We ran DFT-PBE on wurtzite BP(11-20) surface (film thickness 11.2 Å) and found that its surface formation energy is 1.6 J/m2. When the (110) surface of ZnSnSb2 [I-42d] (6.6 Å film) is calculated with DFT-PBE (remark: doubtful: it includes the strain energy of another functional's geometry), the surface formation energy is 0.4 J/m2. When β-Si3N4(0001) surface [#176] (film thickness 7.3 Å) is calculated with DFT-PBE, the mean NN distance is 1.686 Å, the separation of the film's two opposite outermost atomic planes is 6.411 Å and the separation of the closest pair of atoms is 1.612 Å. When CaF2-type CoSi2(110) surface (film thickness 7.5 Å) is calculated with DFT-r2SCAN, the D(E) averaged from about 0.2 eV below to about 0.2 eV above EF is 0.591 states/eV per atom. We ran PET-OMAD-S+D3(BJ) (machine-learned potential) on As2O3 [#14] (remark: doubtful) and found that its atomic volume is 15 Å³ per atom. When As2O3 (Fd-3m) is measured, the volume is 16.98 Å³/atom (diffraction). We ran DFT-PBEsol on CuPt-ordered Ga2PAs(11-20) surface (film thickness 4.0 Å) and found that its VBM depth below vacuum is 5.0 eV. When InBr(010) surface [#63] (film thickness 18.1 Å) is calculated with DFT-PBEsol, the mean NN distance is 2.983 Å, the separation of the film's two opposite outermost atomic planes is 15.48 Å and the separation of the closest pair of atoms is 2.969 Å. We ran MACE-MPA-0 (machine-learned potential) on a neutral In interstitial in Al3InO6 [#146] (40-atom supercell, elemental reference states) and found that its E_f is 9.6 eV. We ran DFT-PBE on the (111) surface of Cs2TeI6 [Fm-3m] (6.7 Å film) and found that its VBM depth below vacuum is 5.8 eV. We ran r²SCAN+rVV10 on Mo2NbTi(010) surface [#44] (film thickness 6.6 Å) and found that its workfunction is 4.7 eV. We ran DFT-r2SCAN on Mo substituting for Ti (next to 6 N) in Ti3CN2 [P-3m1] (16.7% Mo) and found that its D(E) averaged from about 0.4 eV below to about 0.4 eV above EF is 0.359 states/eV per atom. When the (010) surface of ZrGa2 [Cmmm] (6.5 Å film) is calculated with DFT-PBE, the surface formation energy is 1.2 J/m2. When WSiGe(010) surface [#59] (film thickness 12.0 Å) is calculated with DFT-PBE (remark: doubtful: it includes the strain energy of another functional's geometry), the surface formation energy is 1.9 J/m2. When GaTlTe2 [#140] is calculated with BLYP, the theoretical electronic band gap is 0.6 eV. Experiment gives GaTlTe2 (I4/mcm) a band gap of 0.84 eV (thermal gap from electrical transport). We ran SCAN on 2H-SiC(10-10) surface [#186] (film thickness: 16.0 Å, termination: H) and found that its theoretical minimum vertical band gap is 3.333 eV. Experiment gives bulk SiC (3C, F-43m) a smallest direct gap of 6.0 eV (298 K). When Rh2O3(0001) surface [#167] (film thickness 4.7 Å) is calculated with RPBE (remark: doubtful: it includes the strain energy of another functional's geometry), the surface formation energy is 0.9 J/m2. We ran PBE+D3(BJ) on a 2D sheet of ZrHfN2Cl2 [#160] (layer count 1) and found that its enthalpy of formation is -1.9 eV per atom. When Al2Ru3Nb [#65] is calculated with PET-OMat-S (machine-learned potential), the Hill shear modulus is 104.1 GPa and the E_VRH is 268.4 GPa. We ran DFT-PBEsol on a S substitutional on As in chalcopyrite BeSiAs2 [#122] (1 out of 16) and found that its theoretical max. energy gap near EF is 0.711 eV and its theoretical highest occupied to lowest unoccupied eigenvalue gap is 0.000 eV. When W substituting for Hf in HfCoSi [F-43m] (1 in 8) is calculated with DFT-PBEsol, the unit cell dimension a is 5.687 Å, the average bond length at the dopant site (4 nearest neighbors) is 2.353 Å and the relative change in mean atomic volume is -1.796 %. We ran DFT-PBE on Co(110) surface [#225] (film thickness 13.7 Å) and found that its mean NN distance is 2.426 Å, its separation of the film's two opposite outermost atomic planes is 12.21 Å and its separation of the closest pair of atoms is 2.363 Å. We ran RPBE on Pd2LaAs2(100) surface [#139] (film thickness 8.5 Å) and found that its theoretical electronic band gap is 0.0 eV. In the lab, bulk Pd2LaAs2 (ThCr2Si2 type, collapsed tetragonal, I4/mmm) shows a band gap of 0 eV (a metal, no gap). When the (110) surface of Nb2Cr2CN [P4mm] (4.3 Å film) is calculated with DFT-PBEsol (remark: doubtful), the surface formation energy is 2.2 J/m2. When Mg2SnSiN4 [I-4] is calculated with MACE-MPA-0 (machine-learned potential) (remark: without LO-TO splitting), the highest optical phonon frequency at Γ is 700 1/cm. When MnTiBa2Sb4(100) surface [#119] (film thickness 11.1 Å) is calculated with DFT-PBEsol (remark: doubtful), the workfunction is 3.4 eV. When ZrHfN2(11-20) surface [#187] (film thickness 7.9 Å) is calculated with DFT-r2SCAN, the D(E) averaged from about 0.2 eV below to about 0.2 eV above EF is 0.457 states/eV per atom. We ran rSCAN on a 2D sheet of WCu2S2Se2 [#3] (2-layer slab) and found that its conduction band minimum below the vacuum level is 4.3 eV. We ran PET-OMat-S (machine-learned potential) on InAgSe2(100) surface [#129] (film thickness 3.9 Å) and found that its surface formation energy is 0.0 J/m2. When Al4SbAs3 [P-43m] is calculated with DFT-PBE, the electron effective mass is 0.13 m_e. We ran DFT-PBE on a 2D sheet of GaScS3 (remark: doubtful) and found that its conduction band minimum below the vacuum level is 6.1 eV. When a neutral missing Y atom in YLaO3 [#156] (supercell of 30 atoms) is calculated with DFT-PBEsol, the theoretical max. energy gap near EF is 3.033 eV and the theoretical highest occupied to lowest unoccupied eigenvalue gap is 0.000 eV. When Ti3HfS4O4 [#65] is calculated with DFT-PBE, the enthalpy of formation is -2.1 eV per atom.